Simulation summary

We ran HSE06 on Cu4TiS4 (space group No. 121) and found that its calculated bandgap energy is 2.4 eV. We ran r2SCAN+rVV10 on the (010) surface of Ca2BiO2(AsO4) (space group Cmc21) and found that its surface energy σ is 0.8 J/m^2. We ran r2SCAN+rVV10 on the Bi2O3 (001) surface (space group No. 114) and found that its surface energy σ is 0.6 J/m^2. We ran AFQMC on cohesion (with the RPA's size correction) on KZnAs (space group No. 194) and found that its AFQMC cohesive energy is 2.28 eV/atom and its fraction of the cohesive energy due to electron correlation is 51.3 %. When chalcopyrite MgGeAs2 is calculated with HSE06, with r2SCAN's spin-orbit correction, the calculated bandgap of the PV cell absorber is 1.52 eV. We ran r2SCAN on ZrTi2Ga4 (space group No. 139) and found that its modulus of rigidity (G) is 77 GPa and its elastic modulus is 191 GPa. When CoC6H2O4N2·4H2O (space group No. 15) is calculated with HSE06, the calculated direct gap Eg^dir is 3.45 eV. We ran r2SCAN+rVV10, harmonic on Ag2Ga2Te3Se (space group No. 5) and found that its lowest zone-center optical phonon frequency from r2SCAN (imaginary modes shown as negative) is 24 cm^-1, its maximum Γ-point phonon frequency ω_max (r²SCAN, no non-analytic term correction) is 225 cm^-1, its lowest r2SCAN vibrational frequency among modes that double the unit cell (negative for an imaginary mode) is 24 cm^-1, its r2SCAN most negative phonon frequency (0 if no imaginary modes) is 0 cm^-1, its highest lattice vibrational frequency from the r2SCAN meta-GGA is 242 cm^-1 and its r²SCAN mean phonon frequency is 122 cm^-1. We ran r2SCAN+DMFT at 600 K, paramagnetic on bilayer Ruddlesden-Popper Sr3Mo2O7 and found that its largest PM-state long-lived site magnetic moment along one axis calculated with DMFT is 0.76 μB and its charge gap of the paramagnetic DMFT solution is 0.0 eV. We ran G0W0 with spin-orbit coupling on YBiO4 (space group No. 13) and found that its calculated bandgap energy is 2.3 eV. We ran r2SCAN on Ba2MgC6O6N6 (space group R-3) and found that its volume is 11 Å³ per atom. Experimentally, it has a volume of 11.37 Å³/atom (153 K, diffraction). When Ti6PtZn (space group No. 200) is calculated with r2SCAN, the volume is 16 Å³ per atom. We ran r2SCAN on the Mn2Ga5 (310) surface (space group No. 127) and found that its surface energy σ is 1.0 J/m^2. We ran r2SCAN on Zr2TcIr (space group Fm-3m) and found that its density is 11.14 g cm⁻³, its energy above the lowest-energy combination of other phases is -65 meV/atom, its E_coh is 6.97 eV/atom and its D(EF) is 0.22 per eV per atom. When the (210) surface of Co2FeGa (space group Fm-3m) is calculated with r2SCAN, the work function Φ is 4.3 eV. We ran r2SCAN+rVV10 on the GeTe (100) surface (space group No. 62) and found that its surface energy σ is 0.2 J/m^2. When the HfPdAs (11-20) surface (space group No. 189) is calculated with r2SCAN, the surface energy σ is 1.2 J/m^2. We ran r2SCAN on strontianite (SrCO3) (space group Pnma) and found that its modulus of rigidity (G) is 33 GPa and its elastic modulus is 85 GPa. When it is measured, the shear modulus is 32 GPa (strontianite (aragonite type), single crystal, 298 K, aggregate from single-crystal stiffnesses, Brillouin spectroscopy). We ran r2SCAN on Sc3TiO6 (space group No. 146) and found that its site magnetic moment (max.) is 0.60 μB, its net magnetization is 0.00 T and its lowest energy among non-FM spin configurations, referenced to FM is -3 meV per magnetic atom. We ran r2SCAN+rVV10 on Zr2Se3S3 (space group No. 6) and found that its calculated bandgap energy is 0.9 eV. When Fe13Pt3 (space group Pm-3m) is calculated with r2SCAN, the net magnetic moment μ is 2.4 μ_B/atom. We ran r2SCAN on NdNiGe2 (space group No. 63) (remark: 4f moments left out) and found that its net magnetic moment μ is 0.0 μ_B/atom. When pyrochlore Y2V2O7 is calculated with r2SCAN+rVV10, the site magnetic moment (max.) is 0.83 μB, the net magnetization is 0.19 T, the Fermi-level spin polarization magnitude is 100 % and the lowest energy among non-FM spin configurations, referenced to FM is 9 meV per magnetic atom. When Ag2CdGeTe4 (space group I-4) is calculated with HSE06, the calculated direct gap Eg^dir is 0.82 eV. When monoclinic V2O3 is calculated with r2SCAN+U (remark: the magnetic order is undecided), the net magnetic moment μ is 0.0 μ_B/atom. We ran r2SCAN on Ba3Gd2O7 (space group No. 139) and found that its bulk modulus B0 is 95 GPa. When Zr2Mo2C3 (space group C2/m) is calculated with r2SCAN, the formation energy per atom is -0.6 eV/atom. When Ru2O5 (space group C2/c) is calculated with r2SCAN, the site magnetic moment (max.) is 0.96 μB, the net magnetization is 0.00 T, the Fermi-level spin polarization magnitude is 0.00 % and the lowest energy among non-FM spin configurations, referenced to FM is -105.3 meV per magnetic atom. When SrAl2As2O7 (space group R-3) is calculated with diffusion Monte Carlo on cohesion (with LDA's fixed nodes, against r2SCAN), the cohesive energy correction ΔE_coh from diffusion quantum Monte Carlo is 0.03 eV/atom. We ran r2SCAN on ErNiRu (space group Imma) and found that its formation energy per atom is -0.4 eV/atom. We ran r2SCAN on the Cd2Sn2Sb3N (31-1) surface (space group No. 5) and found that its surface energy σ is 0.4 J/m^2. When the Mg6SeS5 (131) surface (space group No. 12) is calculated with r2SCAN, the surface energy σ is 0.5 J/m^2.